At the DFT (PBEsol) level, Co5Gd (#191) (remark: not the ground state) shows an a-axis length of 4.842 Å and a c of 3.910 Å. Measurements on it find a = 4.974, c = 3.971 Å.
At the DFT (PBE) level, a freestanding sheet of 2H-tantalum(IV) sulfide (N = 2 layers) shows a workfunction of 5.97 eV. As measured, TaS2 (P63/mmc) has a work function of 5.6 eV.
At the DFT (PBEsol) level, a (0001)-oriented surface of low quartz (silicon dioxide) (d_slab = 9.1 Å) shows an electron affinity χ of 4.69 eV. Experimentally, SiO2 (amorphous) has an electron affinity of 0.9 eV (298 K).
At the DFT (PBEsol) level, the (110) surface of CsCl-type CsH (Pm-3m) (5.4 Å film) shows a VBM depth below vacuum of 2.86 eV.
According to PBE0@PBE, the (010) surface of GeSi5 (Imm2) (11.6 Å film, hydrogen-capped) has an electron affinity χ of 3.06 eV.
At the DFT (r2SCAN) level, Bi substituting for Sn in SnSi3C4 (P-43m) (1 in 8) (remark: doubtful) shows a substitutional energy of 3.17 eV.
According to DFT (PBEsol), In at the Cd position (site 1 of 3) in ordered Cd0.5Zn0.5S0.5Se0.5 (#156) (1 in every 9 substituted) has a substitutional energy of 1.02 eV.
At the PET-OMAD-S (machine-learned potential) level, ordered Zr0.5Ti0.5Si (#11) shows a formation enthalpy of -0.91 eV per atom.
According to DFT (LDA), ordered Cd0.5Hg0.5Se0.5Te0.5(11-20) surface (#156) (d_slab = 4.6 Å) (remark: doubtful: it includes the strain energy of another functional's geometry) has an E_surf of 0.24 J/m2.
According to rev-vdW-DF2, ordered NiCl1.5Br0.5 (#12) has a harmonic mean of the directional hole effective masses of 1.069 mₑ and a largest atomic spin magnetic moment of 1.425 Bohr magnetons.
According to DFT (PBEsol), ordered WTaSe0.5S0.5Te3 (#6) has a V/N of 24.0 Å3/atom.
At the DFT (LDA) level, luzonite-type In0.75Ga0.25As (#215) shows a V/N of 26.2 Å3/atom.
At the DFT (PBE) level, Al at the Sn position in cassiterite (stannic oxide) (1 in every 8 substituted) shows an a-axis length of 4.795 Å, a c of 3.197 Å, an average nearest-neighbor distance at the 6-coordinate dopant site of 1.968 Å and a ΔV/V (per-atom volumes) of -2.873 %.
According to HSE06+D3(BJ), NBT (NaBiTi2O6) (#146) has a calculated largest gap near E_F of 4.085 eV and a calculated electronic gap between occupied and empty levels of 4.085 eV. Measurements on Bi0.5Na0.5TiO3 (rhombohedral perovskite, R3c) find a band gap of 3.3 eV.
At the SevenNet-0+D3(BJ) (machine-learned potential) level, ordered K0.75Rb0.25NaTe (#215) shows a V/N of 38.8 Å3/atom.
According to DFT (LDA), hexagonal iron monogermanide(10-10) surface (#191) (d_slab = 5.7 Å) (remark: doubtful: it includes the strain energy of another functional's geometry) has an E_surf of 1.97 J/m2.